Within PBE, the neutral V_Al defect in orthorhombic In2AlN3 (space group Cmc21, #36) (simulation box of 24 atoms) (remark: doubtful: the moment doesn't fit the electron count, so bands are partly filled on this k-mesh) is found to have a net spin magnetisation per cell of 2.877 Bohr magnetons and a highest spin magnetic moment among all atomic sites of 0.484 Bohr magnetons.
A sheet of HfTaSe4 was studied in PBEsol (remark: doubtful), where its density of states within about 0.4 eV of the Fermi energy equals 0.396 states/eV per atom.
InGa3S4 (space group P3m1) was studied in LDA (VWN), where its calculated width of the largest electronic gap close to EF equals 0.993 eV and its calculated HOMO-LUMO gap equals 0.993 eV.
Within r²SCAN, a (11-20) slab of rhombohedral NaBiS2 (sodium bismuth disulfide) (space group R-3m, #166) (8.0 Å thick layer) is found to have an electron affinity (EA) of 2.8 eV.
Ga2AlInO6 (space group R3) was studied in PBE+D3, where its conduction-band effective mass equals 0.23 m₀.
A 2D form of hexagonal TaSe2 (tantalum(IV) selenide) (space group P63/mmc, #194) (1-layer-thick film) was studied in optB88-vdW, where its E_form equals -0.8 eV/atom.
Within PET-OMAD-S (machine-learned potential), trigonal Mg2SnZn3S3Se3(10-10) surface (space group P31m, #157) (6.0 Å thick layer) is found to have a specific surface energy of 0.4 J m-2.
rhombohedral Li2BiNbO6 (space group R3, #146) was studied in PBE, where its unit cell dimension a equals 5.280 Å, its c lattice constant equals 14.17 Å, its mass density equals 5.995 g/cm3, its average nearest-neighbour interatomic distance equals 1.985 Å and its Li–neighbour distance averaged over the 3 closest atoms equals 2.030 Å.
Measurements on MoSi2 (I4/mmm) find a work function of 4.73 eV. C40 moly disilicide(11-20) surface (8.4 Å thick layer) was studied in HSE06, where its work function Φ equals 4.3 eV.
NiAs-type palladium monotelluride(11-20) surface (8.4 Å thick layer) was studied in LDA, where its work function Φ equals 5.1 eV.
Within HSE06@PBE, the neutral Ge_i defect in monoclinic Ge2SiN4 (space group Cc, #9) (simulation box of 28 atoms) is found to have a calculated width of the largest electronic gap close to EF of 1.766 eV and a calculated HOMO-LUMO gap of 1.766 eV.
Within PBE+D3(BJ), a 2D form of monoclinic HfSn2S5Se (space group Cm, #8) (1-layer-thick film) is found to have a valence band maximum below the vacuum level of 6.1 eV.
Within PBE+D3, rhombohedral GeSiCSn(11-20) surface (space group R3m, #160) (7.5 Å thick layer) is found to have a valence band maximum below the vacuum level of 4.5 eV.
Within PBE, a (100) surface slab of AlCu (thickness of about 9 Å, with substitution of the outermost Al by Ti) is found to have a density of states within about 0.2 eV of the Fermi energy of 0.523 states/eV per atom.
Experiment gives CdTe (P63mc) a band gap of 1.47 eV (film, UV-Vis absorption). Within HSE06@PBE, hexagonal cadmium(II) telluride is found to have a calculated min. direct gap of 1.289 eV.
Within MACE-MPA-0 (machine-learned potential), the O_N defect (site 5 of 6) in trigonal GaAl2N3 (space group P3m1, #156) (substitution level 1/24) is found to have a ΔE_sub of -2.1 eV.